SSe$_2$TeZn$_4$ (space group Cmmm, No. 65) was studied in DFT (PBEsol), where its density equals 6.420 g cm⁻³, its mean NN distance equals 2.597 Å, its length of lattice vector a equals 7.609 Å, its b lattice parameter equals 10.66 Å, its unit cell dimension c equals 3.692 Å and its average of the 6 shortest interatomic distances from the Zn site equals 2.658 Å.
Ag$_2$CdGeS$_2$Te$_2$ (space group C2, No. 5) was studied in MACE-MPA-0 (machine-learned potential), where its average volume per atom equals 28 Å^3/atom.
Within r2SCAN meta-GGA, Hg$_3$STe$_3$Zn (space group R3m, No. 160) (remark: doubtful: the gap is so narrow that the bands may be inverted) is found to have a directionally averaged hole effective mass (harmonic mean) of 0.159 m_e.
At$_2$Cl$_2$Cs$_2$Pb (space group I4/mmm, No. 139) was studied in DFT (PBEsol), where its calculated bandgap energy equals 2.2 eV.
NbO$_6$Sr$_2$Ti (space group I4/m, No. 87) (+1% [110] uniaxial strain) was studied in r2SCAN meta-GGA, where its density of electronic states g(E) within roughly 0.2 eV on either side of the Fermi level equals 0.221 states/eV per atom, its elastic strain energy equals 1.095 meV atom⁻¹ and its σ (uniaxial, tension positive) equals 2.772 GPa.
Within HSE06 hybrid DFT, AlNaSe$_4$Sn (space group I$\bar{4}$, No. 82) is found to have a calculated bandgap energy of 3.1 eV.
Within DFT (PBEsol), As$_2$Cu$_2$LaSr (space group P$\bar{3}$m1, No. 164) is found to have a bulk resistivity at room temperature of 55 micro-ohm cm.
Within DFT (PBEsol), Al$_4$Se$_3$Sr$_2$Te$_5$ (space group P1, No. 1) is found to have a formation enthalpy of -1.0 eV/atom.
Within PET-OMat-S (machine-learned potential), Ca2Au (space group Cmce) (remark: without LO-TO splitting) is found to have an ω$_{max}$(Γ) of 166 cm⁻¹.
La$_2$PdSn$_3$ (space group Cm, No. 8) was studied in r2SCAN meta-GGA, where its mean distance between the La site and its first-shell neighbors equals 3.555 Å.
Sc2Zr2CoNiZn2 (space group I4mm) was studied in HISS, where its average volume per atom equals 17 Å^3/atom.
AlF$_6$Sr (space group Fm$\bar{3}$m, No. 225) (lattice parameters set to CaAlF$_6$ values) was studied in DFT (PBEsol), where its calculated bandgap energy equals 0.0 eV.
Within PET-OMat-S (machine-learned potential), chalcopyrite copper gallium sulfide is found to have a highest Γ-point phonon frequency of the simulation cell of 342.2 cm⁻¹.
Within r2SCAN meta-GGA, KCN (space group Pmmn) is found to have a length of lattice vector a of 4.199 Å, a b lattice parameter of 6.082 Å, a unit cell dimension c of 5.303 Å, a density of 1.597 g cm⁻³, a mean NN distance of 1.729 Å and a mean bond length at the K site for 8-fold coordination of 3.024 Å. When it is measured, a = 4.187 Å (45 K, time-of-flight neutron powder diffraction, on the paper's own axes). When KCN (Fm-3m) is measured, the density is 1520 kg/m³ (289 K).
Within rVV10, S$_2$Se$_4$Sn$_3$ (space group P$\bar{3}$m1, No. 164) ((0001) in-plane biaxial strain of +3%) (remark: doubtful: it relaxed to a cell whose proportions differ from the given one's by over 8%) is found to have a frequency of the lowest Γ-point optical mode (negative values denote imaginary frequencies) of 22.33 cm⁻¹.
MoNi2Zn (space group P4/mmm) was studied in DFT (PBEsol), where its elastic stiffness constant C$_{13}$ equals 169.0 GPa, its elastic stiffness constant C$_{33}$ equals 270.2 GPa, its elastic stiffness constant C$_{44}$ equals 142.6 GPa, its Poisson's ratio from the Hill-averaged bulk and shear moduli equals 0.298, its longitudinal acoustic velocity (polycrystalline average) equals 5.975 km/s and its polycrystalline transverse sound velocity equals 3.205 km/s.
H$_4$Lu$_2$S$_2$Sr (space group I4/mmm, No. 139) was studied in SOGGA, where its frequency of the lowest Γ-point optical mode (negative values denote imaginary frequencies) equals 70.98 cm⁻¹.
Br$_6$InSeTl (space group I$\bar{4}$, No. 82) was studied in TM, where its average volume per atom equals 30 Å^3/atom.
Within r2SCAN+SOC, LaMg$_2$Zn$_2$ (space group I4/mmm, No. 139) is found to have a density of electronic states g(E) within roughly 0.2 eV on either side of the Fermi level of 0.778 states/eV per atom.
tantalum nitride (space group Pm$\bar{3}$m, No. 221) (lattice parameters set to WN values) was studied in r2SCAN meta-GGA, where its mean NN distance equals 2.054 Å and its average of the 4 shortest interatomic distances from the Ta site equals 2.054 Å.
Within r2SCAN meta-GGA, La$_4$O$_4$STe (space group Cmmm, No. 65) ((100) in-plane biaxial strain of +0.8%) is found to have an average volume per atom of 21 Å^3/atom.
Ag$_2$S$_3$Si (space group Cmc2$_1$, No. 36) was studied in r2SCAN meta-GGA, where its directionally averaged hole effective mass (harmonic mean) equals 0.981 m_e and its highest Γ-point phonon frequency of the simulation cell equals 569.4 cm⁻¹.
Within vdW-DF2, AsCo$_2$Ni$_2$P (space group Imma, No. 74) (remark: doubtful: the average over energy may be far from the value at the Fermi level itself, and can even change the other way) is found to have a density of electronic states g(E) within roughly 0.4 eV on either side of the Fermi level of 0.615 states/eV per atom.
YSc3Al4Ge4 (space group Cm) was studied in N12, where its formation enthalpy equals -0.7 eV/atom.